Computed values

α-TeO2 [P41212, No. 92]
functional: a calculation of effective masses (r2SCAN on HSE06's structure, without spin-orbit coupling)
hole mass in the lightest direction: 2.10 mₑ
hole mass in the heaviest direction: 3.40 mₑ
holes' distance to the next band at their edge: 0.69 eV
electrons' least distance to the next band, among the states near their edge: 0.67 eV
holes' least distance to the next band, among the states near their edge: 0.23 eV

Ca2Sb [I4/mmm, No. 139]
functional: DFT (r2SCAN)
formation energy: -1.06 eV/atom

LaAgTi2O6 [Fm-3m, No. 225]
functional: DFT (r2SCAN)
density-of-states mass of the electrons: 3.51 mₑ
electron mass in the lightest direction: 0.73 mₑ
electron mass in the heaviest direction: 0.73 mₑ
electrons' distance to the next band at their edge: 0.00 eV
density-of-states mass of the holes: 4.37 mₑ
hole mass in the lightest direction: 2.21 mₑ

LiCu2(BF4)F4 [P21/c]
functional: hybrid DFT (HSE06)
computed least direct gap: 3.62 eV

RhAsS [Pca21, No. 29], temperature: 300
functional: Boltzmann equation in PET-MAD, on a structure that the potential relaxed and DFT didn't
mean lattice thermal conductivity at 300 K by the Boltzmann equation in a learned potential: 32.31 W/(m K)
lattice thermal conductivity in its best direction at 300 K by the Boltzmann equation in a learned potential: 35.07 W/(m K)
lattice thermal conductivity in its worst direction at 300 K by the Boltzmann equation in a learned potential: 29.45 W/(m K)
ratio of the best direction's lattice thermal conductivity to the worst's at 300 K by the Boltzmann equation in a learned potential: 1.19
mean lattice thermal conductivity with one isotope of each element at 300 K by the Boltzmann equation in a learned potential: 32.39 W/(m K)
mean width of the phonons, as a share of their frequency, at 300 K by the Boltzmann equation in a learned potential: 0.3 %

SrCu2O4 [Cmmm, No. 65]
functional: DFT (r2SCAN)
density: 4.76 g/cm³
energy above competing phases: 14 meV/atom
cohesive energy: 4.45 eV/atom

CsInBr3 [Fm-3m, No. 225]
functional: r2SCAN+rVV10
mean electron effective mass: 0.24 m_e

CaZnPt2O6 [C2/m, No. 12], temperature: 300
functional: Boltzmann equation in PET-MAD, on a structure that the potential relaxed and DFT didn't
mean lattice thermal conductivity at 300 K by the Boltzmann equation in a learned potential: 9.49 W/(m K)
lattice thermal conductivity in its best direction at 300 K by the Boltzmann equation in a learned potential: 13.74 W/(m K)
lattice thermal conductivity in its worst direction at 300 K by the Boltzmann equation in a learned potential: 3.12 W/(m K)
ratio of the best direction's lattice thermal conductivity to the worst's at 300 K by the Boltzmann equation in a learned potential: 4.40
mean lattice thermal conductivity with one isotope of each element at 300 K by the Boltzmann equation in a learned potential: 9.58 W/(m K)
mean width of the phonons, as a share of their frequency, at 300 K by the Boltzmann equation in a learned potential: 2.0 %

AuPbBi [I4mm, No. 107]
functional: DFT (r2SCAN)
volume: 26.6 Å³/atom

rhombohedral LaAlO3 [R-3c, No. 167], temperature: 300
functional: Boltzmann equation in PBEsol
mean lattice thermal conductivity at 300 K by the Boltzmann equation in PBEsol: 7.73 W/(m K)
measured: thermal conductivity 9 W/(m K) (295 K)

NaLiCd2Sb2 [P3m1, No. 156]
functional: hybrid DFT (HSE06)
computed band gap: 0.50 eV

ThRhPd2 [Cmcm, No. 63]
functional: DFT (r2SCAN)
formation energy: -0.89 eV/atom